Computed values

Formula; Symmetry; System; Method; Result; expt.
hexagonal Rh3SrB2; P6/mmm; -; r2SCAN meta-GGA; net spin moment 0.00 μB/atom; -
tetragonal Zn2BaPF3; P4mm; -; a learned potential; energy above this crystal of the lowest-lying other polymorph found in a search (ML potential only, both structures optimized) -66 meV/atom; -
orthorhombic AuRb3CsSb; Cmcm; -; HSE06 hybrid DFT; computed direct gap E_g^dir 0.85 eV; -
Li2IrSn; F-43m; -; linear response in PBEsol; λ_e-ph 0.35; -
rhombohedral TlGaB2O6; R-3; -; r2SCAN, averaged at 300 K; average hole effective mass 1.89 m_e; -
trigonal CdGe5Te6; P3m1; -; HSE06 with spin-orbit coupling; computed E_gap 0.90 eV; -
tetragonal VLi3S4; I-42m; -; time-dependent r2SCAN; main EELS peak energy (TDDFT) 18.8 eV; -
hexagonal AlSrSi; P-6m2; -; DFT (PBEsol); "electron-phonon resistivity at 300 K along the direction of highest conductivity 36.64 μΩ cm; resistivity anisotropy ρ_max/ρ_min 2.74; resistivity due to phonon scattering at 77 K, calculated with Ziman's formula 8.63 μΩ cm; phonon-limited TCR at 300 K 0.36 % per K; electron momentum relaxation time at 300 K (Drude model) 6.4 fs; plasma frequency (PBEsol) 4.04 eV"; -
monoclinic cesium metaarsenite; Cc; -; r2SCAN+rVV10; net spin moment 0.00 μB/atom; -
rhombohedral CuLi3O2; R-3m; -; HSE06 hybrid DFT; computed E_gap 3.64 eV; -
tetragonal Ir2BaAs2; I4/mmm; -; r2SCAN meta-GGA; "ρ_calc 10.38 g/cm³; decomposition energy ΔE_d (compound minus competing phases) -33 meV/atom; E_coh 5.16 eV atom⁻¹; density of states at the Fermi level 0.54 per eV per atom"; -
alpha-uranium(VI) oxide; P-3m1; -; HSE06 hybrid DFT; computed E_gap 3.05 eV; UO3 (P-3m1): band gap = 2.26 eV (film, UV-vis spectroscopy)
tetragonal tin disulfide; I-42d; -; r2SCAN+rVV10; atomic volume 27.0 A^3/atom; -
rhombohedral SnLiNaTeO6; R3; -; HSE06 hybrid DFT; net spin moment 0.00 μB/atom; -
tetragonal Pd2ThB2C; I4/mmm; -; r2SCAN meta-GGA; "ρ_calc 10.04 g/cm³; decomposition energy ΔE_d (compound minus competing phases) 81 meV/atom; E_coh 6.24 eV atom⁻¹; density of states at the Fermi level 0.57 per eV per atom"; -
orthorhombic AgLi2NaSe2; Ibam; -; HSE06 hybrid DFT; atomic volume 21.8 A^3/atom; -
NbS3-I; P-1; -; DD-r2SCANH with spin-orbit coupling; offset of the lowest direct gap above the band gap computed with DD-r²SCANH 0.29 eV; -
rhombohedral RaTeCl6; R-3m; -; r2SCAN+rVV10; atomic volume 28.9 A^3/atom; -
hexagonal Rh6YAs4; P-6m2; -; r2SCAN meta-GGA; net spin moment 0.00 μB/atom; -
tetragonal VCu2LiS4; P-42m; temperature: 300; Boltzmann equation in PET-MAD, on a structure that the potential relaxed and DFT didn't; "average lattice thermal conductivity at 300 K from the Boltzmann transport equation with a machine-learned potential 7.62 W/(m·K); lattice thermal conductivity along the most conductive direction at 300 K from the Boltzmann transport equation with a machine-learned potential 9.81 W/(m·K); phonon thermal conductivity κ_ph in the direction where it is lowest, from the Boltzmann equation with an ML potential at 300 K 3.23 W/(m·K); ratio of maximum to minimum directional lattice thermal conductivity at 300 K from the Boltzmann transport equation with a machine learning interatomic potential 3.03; MLIP-BTE average κ_lat at 300 K with no isotope scattering 7.68 W/(m·K); average phonon linewidth as a percentage of frequency at 300 K from a BTE calculation with a machine learning potential (MLP) 2.0 %"; -
cubic Al3Li3SiCl16; P-43n; -; r2SCAN meta-GGA; "hydrostatic charge constant (d_h) 0.0 pC/N; largest shear piezoelectric strain constant 8.1 pC/N; maximum thickness-shear electromechanical coupling coefficient k² 1.0 %"; -
orthorhombic BiAg2SbS4; Imma; -; r2SCAN+D4; computed E_gap 0.65 eV; -
In2Ta4O11; R-3c; -; HSE06 hybrid DFT; net spin moment 0.00 μB/atom; -
tetragonal BeIr2B2; I4/mmm; -; r2SCAN+rVV10; "ρ_calc 12.74 g/cm³; decomposition energy ΔE_d (compound minus competing phases) 315 meV/atom; E_coh 6.47 eV atom⁻¹; density of states at the Fermi level 0.07 per eV per atom"; -